DFT results

TaIrSi in F4̄3m was studied in HSE06 (remark: without LO-TO splitting), where its highest optical phonon frequency at Γ equals 299 1/cm. CsRbCd₂P₂ in P4mm (ε_biax = +1.6% in the (001) plane, all other strains zero) was studied in PBEsol0+SOC (remark: without LO-TO splitting), where its highest optical phonon frequency at Γ equals 248 1/cm. Experiment gives SiS2 (bulk chain structure of edge-sharing tetrahedra, Ibam) a highest zone-centre phonon of 630 cm⁻¹ (Raman). Within PET-MAD-S 1.6 (machine-learned potential), SiS2 in Ibam (remark: without LO-TO splitting) is found to have a highest optical phonon frequency at Γ of 617 1/cm. MgRhCuIn in Pmmm was studied in HSE06 (remark: without LO-TO splitting), where its highest optical phonon frequency at Γ equals 274 1/cm. Mg₂ZnN₂ in I4/mmm (+1% [100] uniaxial strain) was studied in PBEsol (remark: without LO-TO splitting), where its highest optical phonon frequency at Γ equals 724 1/cm. Within PBEsol, La₂PtSe in R3̄m (remark: without LO-TO splitting) is found to have a highest optical phonon frequency at Γ of 152 1/cm. RbYRuH₆ in F4̄3m (same cell size and shape as KYRuH₆) was studied in PBEsol (remark: without LO-TO splitting), where its highest optical phonon frequency at Γ equals 1781 1/cm. SnGe4Si7 in P3m1 was studied in PET-OMat-S (machine-learned potential) (remark: without LO-TO splitting), where its highest optical phonon frequency at Γ equals 468 1/cm. Within PBEsol, BaFeSO6 in P312 (remark: without LO-TO splitting) is found to have a highest optical phonon frequency at Γ of 768 1/cm. Within rVV10, ZrHf2SSe5 in P3m1 (at 0.5 GPa) (remark: without LO-TO splitting) is found to have a highest optical phonon frequency at Γ of 302 1/cm. Within PET-MAD-S 1.6 (machine-learned potential), Ti₃N₂ in R3m (remark: without LO-TO splitting) is found to have a highest optical phonon frequency at Γ of 626 1/cm. Within PET-OMat-S (machine-learned potential), CaPdAuGa₂ in I4̄m2 (remark: without LO-TO splitting) is found to have a highest optical phonon frequency at Γ of 209 1/cm.